Computed values

We ran DFT-r2SCAN on MoPt (space group P-6m2) (on the lattice of MoRu) and found that its intrinsic resistivity at 300 K is 9.2 uOhm cm.
We ran mBEEF on CaAgSb (space group P63mc) and found that its enthalpy of formation is -0.80 eV per atom.
We ran DFT-PBEsol on α-GeTe (-0.5% equibiaxial strain in (0001)) (remark: doubtful: two programs disagree under PBEsol) and found that its isotropic average of the lattice thermal conductivity tensor at 300 K is 4.401 W/(m K), its lattice contribution to the thermal conductivity normal to the c axis at 300 K is 4.726 W/(m K) and its direction-averaged lattice contribution to the thermal conductivity at 300 K with every element isotopically pure is 4.512 W/(m K). Measurements on GeTe (R3m) find a thermal conductivity of 3 W/(m K) (1e+21 carriers per cm³, 300 K, lattice part, pristine, p-type). Measurements on unstrained GeTe (R3m) find a thermal conductivity of 1.75 W/(m K) (polycrystal, 295 K, less the electrons' part, laser flash).
When InGa₃Sb₄ (space group I4̄2m) is calculated with DFT-r2SCAN, the ρ is 5.550 g/cm³, the avg. NN distance r_NN is 2.677 Å, the unit-cell parameter a is 6.241 Å, the c-axis lattice parameter is 12.46 Å and the average distance d_avg from Ga to the 4 nearest atoms is 2.666 Å.